DFT results

Calculations on SrRu2As2 (I4/mmm) with DFT (r2SCAN) yield a volume of 20 Å³ per atom.
With DFT (r2SCAN), we obtain for Tl3PO4 (P63, #173) a volume of 20 Å³ per atom.
With r2SCAN+U, we obtain for yttrium cobalt oxide (Y5Co2O12) (P1, #1) a volume of 12 Å³ per atom.
Calculations on Cu2HgSnSe2S2 (Fmm2, #42) with DFT (r2SCAN) yield a volume of 23 Å³ per atom.
With DFT (r2SCAN), we obtain for SrTaO3 (P4/mbm) a volume of 13 Å³ per atom.
With DFT (r2SCAN), we obtain for BaCr2S4 (Pmmn) a volume of 23 Å³ per atom.
Calculations on lanthanum manganese titanium sulfide (La2MnTiS6) (P21/c, #14) with DFT (r2SCAN) yield a volume of 22 Å³ per atom.
With DFT (r2SCAN), we obtain for Cd2GeAs4 (Pnma, #62) a volume of 25 Å³ per atom. When Cd2GeAs4 (Pnma) is measured, the volume is 24.12 Å³/atom (diffraction).
Calculations on SrZn(OH)4·H2O (P-1) with DFT (r2SCAN) yield a volume of 10 Å³ per atom.
Calculations on pyrite-type NiAs2 (Pa-3, #205) with DFT (r2SCAN) yield a volume of 16 Å³ per atom. As measured, it has a volume of 16.01 Å³/atom (diffraction).
Calculations on K2NiF4-type K2ZnF4 with DFT (r2SCAN) yield a volume of 15 Å³ per atom. In the lab, K2ZnF4 (I4/mmm) shows a volume of 15.42 Å³/atom (diffraction).
Calculations on Ag2AlBO4 (I-4) with DFT (r2SCAN) yield a volume of 11 Å³ per atom.
Calculations on AgCuHgSnSe4 (I-4, #82) with r2SCAN+rVV10 yield a volume of 26 Å³ per atom.
Calculations on spinel MgSc2Te4 with r2SCAN+rVV10 yield a volume of 31 Å³ per atom.
With DFT (r2SCAN), we obtain for BeCdGe2P4 (I-4, #82) a volume of 20 Å³ per atom.
Calculations on gallium aluminum nitride (GaAlN2) (P3m1, #156) with DFT (r2SCAN) yield a volume of 11 Å³ per atom.
Calculations on La3CuGeS7 (P63, #173) with DFT (r2SCAN) yield a volume of 23 Å³ per atom. In experiments on La3CuGeS7 (P63), the volume is 22.41 Å³/atom (296 K, diffraction).
With DFT (r2SCAN), we obtain for Ag3AsS4 (I-42m, #121) a volume of 23 Å³ per atom. Experiment gives Ag3AsS4 (Pmn21) a volume of 22.33 Å³/atom (diffraction).
With DFT (r2SCAN), we obtain for barium niobium oxide (BaNb2O4) (Pbcm, #57) a volume of 14 Å³ per atom.
Calculations on wurtzite BAs (P63mc) with DFT (r2SCAN) yield a volume of 14 Å³ per atom. As measured, BAs (F-43m) has a volume of 13.63 Å³/atom (diffraction).
With DFT (r2SCAN), we obtain for Ti2Se (Pnnm) a volume of 16 Å³ per atom. In the lab, it shows a volume of 16.46 Å³/atom (diffraction).
With DFT (r2SCAN), we obtain for BiBO3 (P21/c, #14) a volume of 13 Å³ per atom. Measurements on BiBO3 (P21/c) find a volume of 13.07 Å³/atom (diffraction).
With DFT (r2SCAN), we obtain for YP3O9 (Cc, #9) a volume of 15 Å³ per atom. Measurements on YP3O9 (P21/m) find a volume of 14.33 Å³/atom (diffraction).
Calculations on lithium manganese bromide (Li2MnBr4) (Cmmm, #65) with r2SCAN+U yield a volume of 24 Å³ per atom.
With r2SCAN+rVV10, we obtain for SnSb4Se7 (P-3m1, #164) a volume of 27 Å³ per atom.
With DFT (r2SCAN), we obtain for KSbO2 (C2/c, #15) a volume of 19 Å³ per atom.
Calculations on titanium vanadium oxide (Ti3V5O16) (Cm, #8) with r2SCAN+U yield a volume of 11 Å³ per atom.
With DFT (r2SCAN), we obtain for BaCO3 (Pmmn) a volume of 13 Å³ per atom. Experimentally, BaCO3 (Pnma) has a volume of 15.19 Å³/atom (diffraction).
Calculations on CsNa2BO3 (Pmmn, #59) with DFT (r2SCAN) yield a volume of 14 Å³ per atom. Experimentally, it has a volume of 14.52 Å³/atom (diffraction).
With DFT (r2SCAN), we obtain for MnAl2SeS3 (P1) a volume of 23 Å³ per atom.
Calculations on monoclinic WP2 with DFT (r2SCAN) yield a volume of 15 Å³ per atom. Experiment gives it a volume of 14.60 Å³/atom (diffraction).
Calculations on strontium cobalt platinum oxide (Sr3CoPtO6) (C2/c, #15) with r2SCAN+U yield a volume of 14 Å³ per atom.